Calculated properties

[HSE06 hybrid DFT] ZrO2 with 4-fold coordinated fluorine next to germanium and magnesium for Δμ(O) = −3 eV: trap depth of the first electron = 1.19 eV, optical trap depth of the first electron = 2.60 eV
[r2SCAN+U] Sr2FeSnO6 (space group P4/mmm): average volume per atom = 12.5 A^3/atom
[r2SCAN meta-GGA] CsMgInF6 (space group Imma): average volume per atom = 16.8 A^3/atom
[r2SCAN meta-GGA] Ca2IrRu3Si4 (space group #132): calculated density = 6.80 g/cc, signed distance to the hull of all other phases (positive above) = 1 meV per atom, cohesive energy = 5.74 eV/atom, DOS at the Fermi level = 0.48 per eV per atom
[PBE electron-phonon scattering with PBE bands corrected to HSE06, in an energy-diffusion equation] 10 µm of 2H-Al3GaN4, doped to 2e15 cm⁻³: drift velocity of electrons at breakdown = 0.837 10⁷ cm/s
[PBEsol] Si: the Si(001) surface with 1 N and 3 O added, structure 0ab369: total energy change from the initial state = -4.36 eV
[r2SCAN meta-GGA] Na4SiO4 (space group P-421c): formation energy = -2.23 eV/atom; vs experiment: Na4SiO4 (P-1): formation enthalpy = -2083 kJ/mol, or -2.3985 eV/atom (298 K)
[r2SCAN meta-GGA] Al3CuTe5 (space group #1): calculated density = 4.80 g/cc, signed distance to the hull of all other phases (positive above) = 9 meV per atom, cohesive energy = 3.38 eV/atom
[DFT (PBE)] Ir2LiRe (space group #187): calculated density = 16.63 g/cc, signed distance to the hull of all other phases (positive above) = 54 meV per atom, cohesive energy = 6.20 eV/atom, DOS at the Fermi level = 0.62 per eV per atom
[r2SCAN with independent particles and HSE06's gap] lithium zinc vanadate (space group #146), gap: HSE06, wavelength: 589, thickness: 500: difference in optical absorption threshold between polarizations = 0.01 eV, absorption coefficient at 589 nm = 0.00 per μm, ε_∞ (IPA) = 3.57, Abbe's number = 26.4
[r2SCAN meta-GGA] Heusler Au2InLu: average volume per atom = 20.2 A^3/atom; vs experiment: volume = 19.84 Å³/atom (diffraction)
[PBEsol] MoS2: monolayer MoS2 with 3 O and 1 Si added, structure 1fcccb: total energy change from the initial state = -0.53 eV
[HSE06 hybrid DFT] ordered In0.5Al0.5Cl2 (space group #88): computed VBM–CBM gap = 4.80 eV
[DFT (PBE)] AuSr (space group #221): average volume per atom = 28.4 A^3/atom; vs experiment: AuSr (P21/m): volume = 29.10 Å³/atom (diffraction)
[HSE06 hybrid DFT] threefold-coordinated oxygen vacancy adjacent to Ti and Mg in polar HfO2 at Δμ(O) = −4.5 eV (remark: Fermi level 2 eV below the conduction edge): E^f = 1.81 eV
[rev-vdW-DF2] ordered BSe0.5S0.5 (space group #160): sliding energy barrier = 1.21 meV/Å^2, barrier height for layer gliding (at the higher-barrier gap where there are two) = 1.21 meV/Å^2
[r2SCAN meta-GGA] strontium magnesium fluoride (space group #36): formation energy = -4.02 eV/atom
[HSE06 hybrid DFT] AsO3Y (space group #14): computed VBM–CBM gap = 3.81 eV
[r2SCAN meta-GGA] Er4VHO3(C2O4)2(HPO3)3·8H2O (space group #1) (remark: 4f moments left out): net magnetic moment μ = 0.00 μB per atom
[r2SCAN meta-GGA] Ca2NdMg4Ge4 (space group Imm2), (001) surface: specific surface energy = 0.79 J/m²
[PET-MAD corrected by r2SCAN+rVV10, by classical dynamics] Ag2Br3Cs2I (space group #51): Arrhenius activation energy of silver diffusivity in the pristine bulk crystal from MD simulations using a DFT-corrected machine-learning potential = 0.12 eV, logarithm of the silver tracer diffusion coefficient D* (or its upper limit) in the pristine crystal at 600 K = -4.78 log₁₀ of cm²/s, log10 partial ionic conductivity of silver at 600 K with no defects introduced (DFT-corrected force-field MD, value or upper bound) = -0.28 S/cm
[r2SCAN meta-GGA] CoY2 (space group #140): average volume per atom = 24.3 A^3/atom
[r2SCAN meta-GGA] V2ZnGaN (space group P3m1), no spin: calculated density = 6.79 g/cc, cohesive energy = 4.30 eV/atom, DOS at the Fermi level = 0.664 per eV per atom
[r2SCAN+rVV10] CuI3Pb (space group #164): formation energy = -0.48 eV/atom
[RPBE] As2NiPr (space group #67), (001)-oriented surface: RPBE adsorption energy of C = 3.27 eV, energy of adsorption of CH3 (GGA-RPBE) = 1.30 eV, RPBE adsorption energy difference ΔE_C − ΔE_CH3 = 1.97 eV
[r2SCAN+rVV10] thorium ditelluride (space group #71), no spin: average volume per atom = 32.0 A^3/atom
[r2SCAN meta-GGA] calcium tungsten oxide (space group #88): total (electronic + ionic) dielectric constant ε_0 for screening of a point charge = 10.3
[HSE06 hybrid DFT] zinc-blende BP (space group F-43m): computed VBM–CBM gap = 1.96 eV; vs experiment: band gap = 2.0 eV (adamantine, 300 K)
[r2SCAN meta-GGA] NbPt6Ti (space group #123), no spin: average volume per atom = 15.4 A^3/atom
[r2SCAN+rVV10] TiTe3 (space group P21/m): sliding energy barrier = 2.29 meV/Å^2, barrier height for layer gliding (at the higher-barrier gap where there are two) = 2.29 meV/Å^2
[r2SCAN meta-GGA] Au2CuZr (space group #225): net magnetic moment μ = 0.00 μB per atom
[r2SCAN+rVV10] BiClHgO2 (space group #11), (100)-oriented surface: semilocal EA = 4.60 eV, ionization potential (semilocal DFT) = 6.99 eV